Ga4Re3MnSi4 (I4mm) (-1.5% [110] uniaxial strain) was studied in PET-MAD-S 1.6 (machine-learned potential), where its energy relative to the unstrained structure equals 2.700 meV/atom and its uniaxial stress (+ tensile, − compressive) equals -4.250 GPa.
Within r2SCAN+D3(BJ)-ATM, SnSi5N8 (Pm) is found to have a mean high-frequency relative permittivity of 4.290 and a n_avg (long-wavelength limit, mean over directions) of 2.071.
Within LDA, HgCdTe2 (P-4m2) (remark: doubtful: it includes the strain energy of another functional's geometry) is found to have a formation energy referenced to the F-43m phases of CdTe and HgTe of 3.476 meV/atom.
PtSn2Se6 (P-31m) was studied in OFR2, where its theoretical energy band gap equals 0.96 eV.
Li5HBr3F (Cm) was studied in HSE (remark: without LO-TO splitting), where its highest optical phonon frequency at Γ equals 1007 cm-1.
Within PET-MAD-S 1.6 (machine-learned potential), Cd3Zn3Se5Te (P3m1) (remark: without LO-TO splitting) is found to have a highest optical phonon frequency at Γ of 235 cm-1.
Within GGA-PBEsol, CuAg2AsSe4 (I-4) is found to have a C44 of 18.07 GPa, a polycrystalline Poisson's ratio ν (Hill average) of 0.392, a longitudinal wave speed cL in a polycrystal of 3.709 km s⁻¹, a vt (polycrystal) of 1.563 km s⁻¹ and an elastic Debye temperature θD of 183.3 K.
PtNiF6 (R-3) (-0.75% biaxial strain parallel to (10-10)) was studied in r2SCAN+rVV10, where its atomic volume equals 11.4 Å³/atom. In the lab, unstrained PtNiF6 (R-3) shows a volume of 12.00 Å³/atom (diffraction).
PtIrW2 (I4/mmm) was studied in vdW-DF-cx, where its atomic volume equals 14.9 Å³/atom.
Mn3ZnC (Pm-3m) (+2.4% biaxial strain in the (110) plane, other dimensions held) was studied in HSE, where its density of states within about 0.2 eV of the Fermi energy equals 0.175 states/eV per atom, its spin polarisation in the vicinity of the Fermi level equals 19.33 %, its largest local spin magnetic moment μ_spin equals 3.761 μ_B and its average of the two in-plane principal stresses (tension taken as positive) equals 5.832 GPa. In the lab, unstrained Mn3ZnC (cubic, Pm-3m) shows an ordered moment of 1.6 μB (for Mn, ferromagnetic cubic phase, between 233 K and 380 K).
RbK3Cu4O4 (Imm2) was studied in MACE-MPA-0 (machine-learned potential), where its vt (polycrystal) equals 1.615 km s⁻¹ and its elastic Debye temperature θD equals 191.1 K.
Ba6Bi2SbBr3 (C2/m) was studied in GGA-PBEsol, where its Voigt–Reuss–Hill shear modulus equals 12.57 GPa, its aggregate Young's modulus Y (VRH) equals 31.68 GPa, its maximum phonon frequency at Γ (simulation cell) equals 112.1 cm-1, its formation energy referenced to the R-3m phases of Ba2SbBr and Ba2BiBr equals 0.293 meV/atom, its polycrystalline Poisson's ratio ν (Hill average) equals 0.260 and its longitudinal wave speed cL in a polycrystal equals 2.675 km s⁻¹.